NbZnAl (Amm2); r²SCAN; Im ε_inter at ħω = 0.5 eV 51; Im ε_inter at ħω = 0.75 eV 44; Im ε_inter at ħω = 1 eV 39; Im ε_inter at ħω = 1.25 eV 33; Im ε_inter at ħω = 1.5 eV 28; Im ε_inter at ħω = 2 eV 25
VMnB4 (P6/mmm); r²SCAN; shortest B–B distance 1.72 Å; minimum Mn–B interatomic distance 2.29 Å; minimum V–B interatomic distance 2.29 Å
pyrochlore Tb2Ti2O7; r²SCAN; n(Tb 5d) per atom summed over filled states 1.2; occupied Tb 5d band center relative to the valence band maximum -2.94 eV; n(Ti 3d) per atom summed over filled states 1.9; occupied Ti 3d band center relative to the valence band maximum -3.14 eV; n(O 2p) per atom summed over filled states 4.9; occupied O 2p band center relative to the valence band maximum -2.21 eV
Li2NiMn2O6 (Cmce); r²SCAN+U; hull distance 85 meV/atom; crystal density 4.27 g/cm3
Na2Mn3Br8 (R-3m); r²SCAN+U+rVV10; mean atoms-in-molecules (AIM) basin volume for Na 10.1 Å^3; mean atoms-in-molecules (AIM) basin volume for Mn 12.2 Å^3; mean atoms-in-molecules (AIM) basin volume for Br 37.1 Å^3
TaRh3 (R-3m); r²SCAN; E_f -0.6 eV atom⁻¹
M2-phase VO2; GW (G0W0@HSE06); calculated band gap Eg 1.8 eV [measured: band gap = 0.6 eV (give or take 0.1, in a phase that strain holds, at an unstated temperature, by infrared spectroscopy and ellipsometry, on a twinned crystal)]
CoSi4 (P3_121); r²SCAN; average Bader charge of Co -0.88 e; average Bader charge of Si 0.22 e
Au2SbSe (R-3m); r²SCAN; Fermi-level DOS projected onto Au 5d orbitals (per eV per Au atom) 0.15; Fermi-level DOS projected onto Sb 5s orbitals (per eV per Sb atom) 0.064; Fermi-level DOS projected onto Sb 5p orbitals (per eV per Sb atom) 0.47; Fermi-level DOS projected onto Se 4p orbitals (per eV per Se atom) 0.45
MnFeSi2 (P4/mmm); r²SCAN; logarithmic volume derivative of the magnetic moment 4.32; K 250 GPa
Rh2ZnAl (P4/mmm); r²SCAN; Im ε_inter at ħω = 3 eV 12; Im ε_inter at ħω = 5 eV 4.1
LaMnFeSi2 (I-4m2); r²SCAN; net spin moment 0.0 μ_B/atom